First-principles data

| crystal | symmetry | case | theory | remark | result | observed |
|---|---|---|---|---|---|---|
| massicot (plumbous oxide) | - | - | revTPSS | doubtful | hole mass (harmonic mean over directions) 2.146 m_e | - |
| GaInCo2Ir2Hf2 | P-4m2, No. 115 | -1% biaxial strain parallel to (001) | r2SCAN | - | volume 15.3 Å³/atom | - |
| Mg4RhPd2Ag | R-3m | +1.5% biaxial strain in the (11-20) plane | PBEsol | - | density of states within about 0.2 eV of the Fermi level 0.422 states/eV per atom; energy relative to the unstrained cell 3.625 meV/atom; mean in-plane stress, positive in tension 2.431 GPa | - |
| AlGa2B2N5 | R3m, No. 160 | external pressure of 3 GPa | HSE06 | - | computed band gap 4.02 eV | - |
| RhNi3Cu4 | I4/mmm | at 15 GPa | PBEsol | - | density of states within about 0.2 eV of the Fermi level 1.419 states/eV per atom; spin polarisation near the Fermi level -31.55 %; largest spin moment on one atom 0.343 μB | - |
| GaTa6Si | P-6m2, No. 187 | - | PET-OMAD-S (machine-learned potential) | - | volume 16.7 Å³/atom | - |
| Cu2Rh7Sr3 | R-3m, No. 166 | - | PBEsol | - | bulk modulus 135 GPa | - |
| Bi2Zn | P-3m1, No. 164 | - | PBEsol | - | lowest optical phonon at the zone centre (negative if imaginary) -25.15 cm⁻¹ | - |
| Bi8SeS5Te6 | Pm, No. 6 | - | r2SCAN+D3(BJ) | - | formation energy -0.38 eV/atom | - |
| cubic perovskite NbBaO3 | - | +1% biaxial strain parallel to (111) | PBEsol | - | computed band gap 0.00 eV | - |
| Ba2TiTaO6 | Fm-3m | - | r2SCAN | - | density of states within about 0.2 eV of the Fermi level 0.226 states/eV per atom | - |
| C4O2Se4 | P21/c | +1.5% biaxial strain in the (010) plane | r2SCAN+D4 | - | hole mass (harmonic mean over directions) 3.335 m_e; energy relative to the unstrained cell 0.973 meV/atom; mean in-plane stress, positive in tension 0.500 GPa | - |
| InZnAsSe | R3m, No. 160 | - | HSE06 | - | lattice constant a 4.201 Å; lattice constant c 20.41 Å; density 5.335 g/cm³; mean distance to the nearest neighbour 2.508 Å; shortest distance from As to its first shell of neighbours 2.447 Å; longest distance from As to its first shell of neighbours 2.583 Å | - |
| Fe2CuSe4 | C2/m, No. 12 | - | r2SCAN | doubtful | volume 18.3 Å³/atom | - |
| C14H10Cl4FeO2S7 | P-1, No. 2 | - | rVV10 | - | volume 14.0 Å³/atom | volume = 14.71 Å³/atom (296 K, diffraction) |
| In4Ga3As4Sb3 | R3m, No. 160 | external pressure of 4 GPa | HSE06 | - | computed smallest direct gap 0.790 eV | - |
| Cs8SeSTe2 | P2/m, No. 10 | fixed Rb8SeSTe2 cell | HSE06 | - | mean distance to the nearest neighbour 3.469 Å; mean distance from the Cs site to its first shell of neighbours 3.848 Å | - |
| CuGa3As2Se2 | P-4m2 | - | HSE06 | - | computed smallest direct gap 0.945 eV; hole mass (harmonic mean over directions) 0.203 m_e | - |
| NiTa3 | Pm-3n, No. 223 | fixed Ta3Pd cell | r2SCAN | - | largest spin moment on one atom 0.000 μB; Poisson's ratio (Hill average) 0.273; longitudinal speed of sound in a polycrystal 4.446 km/s; transverse speed of sound in a polycrystal 2.484 km/s; elastic Debye temperature 318.8 K | - |
| LaZrPt2Ge2 | P-3m1 | - | vdW-DF2 | - | volume 22.2 Å³/atom | - |
| C7H8O2S | P-1, No. 2 | - | HSE06+D3 | - | computed band gap 3.74 eV | - |
| PtFeF6 | P-31c, No. 163 | - | r2SCAN+rVV10 | doubtful: it includes the strain energy of another functional's geometry | formation energy -1.94 eV/atom | - |
| In8As7Sb | P-4m2, No. 115 | - | PBEsol | - | formation energy -0.17 eV/atom | - |
| dipotassium hexafluorostannate (K2SnF6) | Fm-3m, No. 225 | - | LDA | doubtful | hole mass (harmonic mean over directions) 3.724 m_e | - |
| Sc5BiSiSe3S2 | Cm | - | r2SCAN | - | density 4.827 g/cm³; mean distance to the nearest neighbour 2.574 Å; lattice constant a 6.797 Å; lattice constant b 12.04 Å; lattice constant c 6.823 Å; β of the conventional cell 110.0 ° | - |
| In2KCsF6 | R3, No. 146 | +1.6% biaxial strain parallel to (10-10) | PBEsol | doubtful | hole mass (harmonic mean over directions) 1.607 m_e | - |
| FeTi2Te4 | C2/m | - | PBEsol | - | volume 21.1 Å³/atom | - |
| RhRbCs2O6 | Fm-3m, No. 225 | - | rev-vdW-DF2 | - | computed band gap 0.00 eV | - |
| VNiO4 | P2/c, No. 13 | -1.5% uniaxial strain parallel to [010] | PBEsol | - | volume 9.0 Å³/atom | - |
| gadolinium ditelluride (GdTe2) | P4/nmm, No. 129 | - | HSE06 | - | computed band gap 0.00 eV | - |
| RbKHgTe | F-43m | - | optB88-vdW | - | volume 36.7 Å³/atom | - |
| ZrSi6CGe6 | R3m | - | MACE-MPA-0 (machine-learned potential) | without LO-TO splitting | highest zone-center phonon 502 cm-1 | - |